Computed values

## AuPt₃As₈ [R-3]
r²SCAN results
unscreened plasma energy of the conduction electrons: 3.01 eV
lowest principal unscreened plasma frequency: 2.84 eV
lowest bulk plasmon energy: 20.09 eV
opaque-surface solar absorptance α_sol: 50 %
visible transmittance T_vis at a film thickness of 10 nm: 16 %
hyperbolic bandwidth: 0.00 eV

## PbSe [P6₃/mmc]
HSE06 results
theoretical E_gap: 0.32 eV
expt.: PbSe (phase not stated): band gap 0.26 eV (300 K, thermal band gap)

## PtY₄PS₂ [P2/m]
r²SCAN results
elastic tensor component C44: 62.1 GPa
elastic tensor component C55: 50.1 GPa
elastic tensor component C66: 49.9 GPa
elastic tensor component C15: -13.4 GPa
elastic tensor component C25: 15.7 GPa
elastic tensor component C35: 0.7 GPa

## InS [Immm]
r2SCAN+rVV10 results
theoretical lowest direct bandgap: 1.89 eV
expt.: InS (orthorhombic, Pnnm): smallest direct gap 2.58 eV (single crystal, 10 K, optical absorption)

## AgTlRbF₃ [P2₁/m]
r2SCAN shifted to the HSE06 gap results
theoretical absorption onset relative to the band gap: 0.74 eV
absorption threshold for vertical transitions at α = 10 μm⁻¹: 3.08 eV
α at 589 nm (direct transitions only): 0.00 per μm
photovoltaic efficiency limit of a 0.5 μm film from direct optical transitions: 3.1 %

## Ba₆AsP₂Cl₃ [C2/m]
r2SCAN+rVV10 results
theoretical lowest direct bandgap: 1.31 eV

## AgZnF5 [C2/c]
r²SCAN results
electron effective mass along b: 1.5 m_e
electron m* at 14° relative to the a–b plane normal: 2.7 m_e
effective electron mass at 14° to the a direction: 5.0 m_e

## CaCuCmO₃Cl [P4/nmm]
r²SCAN results
m_e* (∥ ab): 0.73 m_e